Calculated properties

Within GW (G0W0 from PBEsol), wurtzite AlSb is found to have a computed band-gap energy of 1.6 eV. Experimentally, AlSb (phase not stated) has a band gap of 1.6 eV (indirect, conduction minimum at X).

Within MACE-MPA-0 (machine-learned potential), TaSbS5 (I4mm) (remark: without LO-TO splitting) is found to have a highest optical phonon frequency at Γ of 443 cm-1.

Within r²SCAN, monoclinic GeMgN4SiSn (Cm, monoclinic) (+2% biaxial strain in the (001) plane) is found to have a strain energy of 7.727 meV per atom and a mean in-plane stress σ_∥ (positive = tensile) of 5.062 GPa.

K2CuP (Cmcm) was studied in PET-OMat-S (machine-learned potential), where its atomic volume equals 27 Å³/atom.

Within LDA, Ge3Si (P-4m2) (-3% biaxial strain in the (100) plane, other dimensions held) (remark: without LO-TO splitting) is found to have a highest optical phonon frequency at Γ of 429 cm-1.

Within WC, monoclinic NiPdPt2Si4 (Pm, monoclinic) is found to have a mean density of states in a window of roughly ±0.2 eV centred on E_F of 0.277 states/eV per atom.

Within rev-vdW-DF2, a freestanding sheet of ordered GeSe0.5Te0.5 (+1% uniaxial strain in its plane, at right angles to a shortest lattice vector) is found to have a CBM effective mass of 0.37 m₀.

cubic BLaTi3 (Pm-3m, cubic) was studied in MACE-MPA-0 (machine-learned potential), where its polycrystalline longitudinal sound velocity equals 4.026 km s⁻¹, its polycrystalline shear wave velocity equals 1.789 km s⁻¹ and its Debye characteristic temperature from elastic data equals 225.7 K.

Within LAK, rhombohedral C2MoTi (R-3m, rhombohedral) (+2.4% uniaxial strain along [0001]) is found to have a mean density of states in a window of roughly ±0.2 eV centred on E_F of 0.308 states/eV per atom and an average v_F of 5.412 10⁵ m/s.

B1 SY (at 3 GPa) was studied in GGA-PBEsol, where its atomic volume equals 20 Å³/atom. Measurements on SY (Fm-3m) at ambient pressure find a volume of 20.65 Å³/atom (diffraction).

Within SevenNet-l3i5 (machine-learned potential), rhombohedral LiOSSb (R3m, rhombohedral) (remark: without LO-TO splitting) is found to have a highest optical phonon frequency at Γ of 316 cm-1.

Within HSE, a freestanding sheet of I2Sn is found to have an electron affinity χ of 3.8 eV.

orthorhombic Si4TaZr (F222, orthorhombic) was studied in GGA-PBEsol, where its atomic volume equals 15 Å³/atom.

Within GGA-PBEsol, β-Ge3N4 (P63/m) is found to have a CBM effective mass of 0.24 m₀.

trigonal ordered In0.5Ga0.5N (P3m1, trigonal) was studied in GGA-PBEsol, where its elastic constant C33 equals 309.4 GPa and its elastic constant C44 equals 59.84 GPa.

orthorhombic CaLi2 (Imma, orthorhombic) was studied in GGA-PBEsol, where its mean density of states in a window of roughly ±0.2 eV centred on E_F equals 0.689 states/eV per atom.

Within vdW-DF-cx, 3R-GaSe (+3% biaxial strain in the (0001) plane) is found to have an atomic volume of 26 Å³/atom. When unstrained GaSe (P63/mmc) is measured, the volume is 24.13 Å³/atom (diffraction).

Within GGA-PBEsol, W2TeO9 (P-3m1) is found to have a calculated density of 6.465 g/cm³, an average distance from each atom to its closest neighbor of 1.897 angstrom, an a-axis length of 5.370 angstrom, a lattice parameter c of 6.574 angstrom and an average distance from the Te site to its 6 nearest neighbors of 1.898 angstrom.

Within GGA-PBEsol, M'-type O4TaY (-0.5% biaxial strain in the (100) plane) is found to have an atomic volume of 12 Å³/atom. As measured, unstrained O4TaY (P2/c) has a volume of 12.25 Å³/atom (diffraction).

Within GGA-PBEsol, SrCaMn2Bi4 (P4mm) (remark: not the ground state) is found to have a magnetization M of 1.0 Bohr magnetons per atom.

eldfellite (FeNaO8S2) was studied in GGA-PBEsol, where its calculated density equals 3.007 g/cm³, its average distance from each atom to its closest neighbor equals 1.592 angstrom, its a-axis length equals 8.060 angstrom, its b-axis lattice constant equals 5.200 angstrom, its lattice parameter c equals 7.141 angstrom and its angle between the a and c axes of the conventional cell equals 91.19 degrees. Experimentally, it has a = 8.02, b = 5.14, c = 7.18 Å (on the paper's own axes).

tetragonal ordered Cd0.2Zn0.8Te (I-4m2, tetragonal) (+1.5% biaxial strain in the (001) plane, other dimensions held) was studied in bond-order (force field), where its strain energy equals 4.004 meV per atom and its mean in-plane stress σ_∥ (positive = tensile) equals 1.437 GPa.

GeSi2N4 (Pm) was studied in LDA, where its a-axis length equals 7.729 angstrom, its b-axis lattice constant equals 2.958 angstrom, its lattice parameter c equals 7.741 angstrom, its calculated density equals 3.996 g/cm³, its average distance from each atom to its closest neighbor equals 1.749 angstrom and its angle between the a and c axes of the conventional cell equals 119.8 degrees.

F3KMg fluoroperovskite (-1% biaxial strain in the (110) plane) was studied in SevenNet-l3i5+D3(BJ) (machine-learned potential), where its strain energy equals 1.217 meV per atom and its mean in-plane stress σ_∥ (positive = tensile) equals -1.535 GPa.